Simulation summary

[DFT (PBE)] hexagonal DyCuGe in P6₃mc: formation energy per atom = -0.69 eV/atom
[HSE06+D3] Fe3Al in Fm-3m: formation energy per atom = -0.12 eV/atom [experiment: formation enthalpy -78 kJ/mol, or -0.202 eV/atom (assessed experimental data)]
[revPBE+D3] tetragonal barium titanium oxide: formation energy per atom = -3.09 eV/atom [experiment: formation enthalpy -1641 kJ/mol (tetragonal)]
[OFR2] Sn2P2S6 in Pc: formation energy per atom = -0.37 eV/atom
[vdW-DF3-opt2] hexagonal YGa₂ in P6/mmm: formation energy per atom = -0.69 eV/atom [experiment: formation enthalpy -204 kJ/mol (give or take 0.024, by direct synthesis calorimetry)]
[vdW-DF3-opt2] tetragonal ErAu₂ in I4/mmm: formation energy per atom = -0.93 eV/atom
[RPA] pyrophanite (manganese(II) titanate), DFT+U geometry obtained with the r2SCAN functional (remark: from α-Mn, hcp Ti and O₂ molecules): formation energy per atom = -2.78 eV/atom [experiment: formation enthalpy -2.8162 eV/atom (pyrophanite, 298.15 K)]
[PBE0] stibnite-type bismuth trisulfide: formation energy per atom = -0.36 eV/atom [experiment: formation enthalpy -143.1 kJ/mol (298 K, tabulated standard enthalpy of formation)]
[PBE+D3] CrB-type nickel monoboride: formation energy per atom = -0.28 eV/atom [experiment: formation enthalpy -0.24 eV/atom (orthorhombic, 298 K)]
[r2SCAN0] tetragonal lanthanum dicarbide: formation energy per atom = -0.33 eV/atom [experiment: formation enthalpy -17 kcal/mol, or -0.246 eV/atom (298 K)]
[RPBE] tetragonal InPS₄ in I4̄: formation energy per atom = -0.34 eV/atom
[vdW-DF3-opt2] paraelectric antimony sulfide iodide: formation energy per atom = -0.36 eV/atom [experiment: SbSI (phase not stated): formation enthalpy -25.4 kcal/mol, or -0.367 eV/atom (vapour pressure measurement)]
[DFT (r2SCAN)] Heusler Rh₂MnSn: formation energy per atom = -0.59 eV/atom
[HSEsol] cubic LiIn in Fd3̄m: formation energy per atom = -0.35 eV/atom
[rev-vdW-DF2] monoclinic Pb₇O₄(BO₃)Br₃ in C2/c: formation energy per atom = -1.39 eV/atom
[optB88-vdW] ThSi2-type barium digermanide: formation energy per atom = -0.58 eV/atom